First-principles data

HSE06 gives CsVOBr3Cl (P1) a calculated Eg of 2.09 eV.

As measured, Sr2ZnMoO6 (I4/m) has a band gap of 2.7 eV (powder, diffuse reflectance). HSE12 predicts that tetragonal Sr2ZnMoO6 has a calculated Eg of 4.23 eV.